## A7 P [R-3m]
phonons alone in r2SCAN, at 300 K results
mean free path of electrons at 300 K in r2SCAN, with any correction for spin-orbit coupling: 14.7 nm
phonon-limited resistivity at 300 K in r2SCAN, with any correction for spin-orbit coupling: 39.29 μΩ cm

## Cs4BiSb3 [P21], (021) surface
r2SCAN results
surface energy: 0.16 J/m²

## MgGa2HfN4 [R-3m]
r2SCAN results
net magnetic moment: 0.00 μB per atom

## DyCoGa5 [P4/mmm]
r2SCAN results
volume: 16.8 Å³ per atom

## CaAcSb2 [P6_3/mmc]
HSE06 results
calculated band gap: 0.50 eV

## Sr5Ca4MgTe10 [P2/m]
r2SCAN results
density: 4.47 g/cm³
energy above competing phases: 23 meV/atom
cohesive energy: 3.96 eV/atom

## calcium metaniobate (CaNb2O6) [C2/m]
r2SCAN results
density: 4.31 g/cm³
energy above competing phases: 16 meV/atom
cohesive energy: 6.67 eV/atom
lab value: CaNb2O6 (Pbcn): density = 4.76 g/cm³ (from XRD lattice parameters)

## KNbS2(11-20) slab [R3m]
r2SCAN results
surface energy: 0.69 J/m²

## oxygen difluoride (OF2) [Imm2]
BSE on r2SCAN results
linear dichroism of the F K edge: 10.88 Mb
depth of the F K edge's first peak under the conduction band by the Bethe-Salpeter equation: 8.2 eV

## FeCo2Ge2 [Pmma]
PBEsol results
mean spin polarisation of a current that phonons alone scatter: 35 %
largest spin polarisation along any direction of a current that phonons alone scatter: 51 %
size of the mean spin polarisation of a current that phonons alone scatter: 35 %
phonon-limited resistivity at 300 K along the best direction: 13.44 μΩ cm

## orthorhombic dicalcium silicide
r2SCAN results
formation energy: -0.55 eV per atom
lab value: formation enthalpy = -168 kJ/mol (powder, 298 K, Knudsen effusion mass spectrometry and microbalance)

## cesium auride (CsAu) [Fm-3m], (110) surface
r2SCAN results
surface energy: 0.16 J/m²

## Na2LuIn3Te6 [P-3m1]
r2SCAN+rVV10 results
bulk modulus: 39 GPa

## TiW3N6 [P6_3/mcm]
r2SCAN results
mean absorption of a small sphere in water from 400 to 700 nm: 6.5 μm² per μm³

## TlAg2LaO4 [P-3m1], temperature: 300, grain: 50
Boltzmann equation in PET-MAD, on a structure that the potential relaxed and DFT didn't results
share of the lattice thermal conductivity that is tunnelling between modes at 300 K by the Boltzmann equation in a learned potential: 7.08 %
share of the heat-carrying phonons' scattering that is by four-phonon collisions at 300 K by the Boltzmann equation in a learned potential: 7.1 %
free path beyond which half of the heat is carried at 300 K by the Boltzmann equation in a learned potential: 9.1 nm
lattice thermal conductivity along a at 300 K by the Boltzmann equation in a learned potential: 2.70 W/(m K)
lattice thermal conductivity along b at 300 K by the Boltzmann equation in a learned potential: 2.70 W/(m K)
lattice thermal conductivity along c at 300 K by the Boltzmann equation in a learned potential: 3.24 W/(m K)

## PtSe [P4_2/mmc]
r2SCAN results
lattice thermal conductivity in its best direction at 300 K by the Boltzmann equation in r2SCAN: 39.62 W/(m K)